DFT results

Zr5Sn4 [P63/mcm] / DFT (r2SCAN) / energy release (−ΔE) on reactive uptake of F2: 9.57 eV per molecule / F2 uptake by weight in the first reaction step: 24.5 %
ordered NiSe0.5S2.5 [No. 4] / DFT-PBE / mean atomic volume: 24.6 Å^3/atom
Mg2 Ni1 Sn1 [No. 194] / DFT (r2SCAN) / density: 5.18 g/cm³ / energy relative to competing phases: 31 meV per atom / atomisation energy per atom: 3.05 eV per atom / N(EF): 0.28 per eV per atom
CsAcMo2O8 [P-3m1] / hybrid DFT (HSE06) / calculated band-gap energy: 6.04 eV
half-Heusler MgAuSn [F-43m] / DFT-PBE / formation energy from the elements: -0.45 eV per atom
Co1 Mn2 Pt4 [No. 10] / DFT (r2SCAN) / formation energy from the elements: -0.49 eV per atom
Cs1 Fe1 S4 Sn1 [No. 8] / r2SCAN+rVV10 / mean atomic volume: 29.9 Å^3/atom
ordered Cs0.5Na0.5BeF3 [No. 139] / DFT (r2SCAN) / density: 3.06 g/cm³ / atomisation energy per atom: 4.80 eV per atom
Tl2VBr5 [Cmcm] / r2SCAN+U+rVV10 / density: 5.57 g/cm³ / energy relative to competing phases: 27 meV per atom
CoFe4O8 [R3m] / r2SCAN+U / maximum local magnetic moment: 3.88 μB / saturation magnetisation μ_0M_s: 0.41 T / ferromagnetic stabilization energy relative to the lowest competing magnetic order: -297 meV per magnetic atom
Ni1 Ti2 [No. 140] / DFT-PBE / net magnetic moment μ: 0.00 Bohr magnetons per atom
Br8 Ga2 Pd1 [No. 12] / hybrid DFT (HSE06) / calculated minimum direct band gap: 2.77 eV
Cr1 O4 W1 [No. 65] / r2SCAN+U / net magnetic moment μ: 0.67 Bohr magnetons per atom
F5 Fe2 K1 O1 [No. 123], transition: Néel / r2SCAN linear response / θCW (linear response): -1075 K / spin-wave bandwidth (linear response): 115 meV / linear-response magnon speed: 32.2 km/s
Bi4 Pt5 Te2 [No. 164] / r2SCAN+rVV10 / mean atomic volume: 23.3 Å^3/atom
δ-Sb2Te / r2SCAN+rVV10 / net magnetic moment μ: 0.00 Bohr magnetons per atom
Ca2 P2 Sr1 [No. 164] / r2SCAN+rVV10 / mean atomic volume: 28.3 Å^3/atom
Sc2O3 [Immm] / DFT-PBE / mean atomic volume: 12.8 Å^3/atom [observed: Sc2O3 (Ia-3): volume 11.89 Å³/atom (296 K, diffraction)]
LiGaS2 [I-42d] / r2SCAN+rVV10 / density: 2.97 g/cm³ / energy relative to competing phases: -97 meV per atom / atomisation energy per atom: 3.89 eV per atom [observed: LiGaS2 (Pna21): density 2.94 g/cm³ (calculated X-ray density)]
Cd2 Mn1 O6 U1 [No. 15] / PBE+U / net magnetic moment μ: 0.00 Bohr magnetons per atom
ordered K0.5Na0.5AuO2 [No. 47] / hybrid DFT (HSE06) / calculated minimum direct band gap: 3.39 eV
As1 Co6 Ge2 Mn3 [No. 71] / DFT (r2SCAN) / net magnetic moment μ: 1.33 Bohr magnetons per atom
Cs1 K1 P2 Pt1 [No. 51] / DFT (r2SCAN) / density: 4.56 g/cm³ / energy relative to competing phases: 50 meV per atom / atomisation energy per atom: 3.44 eV per atom
Mo1 Na1 O2 [No. 2] / r2SCAN+U / density: 5.93 g/cm³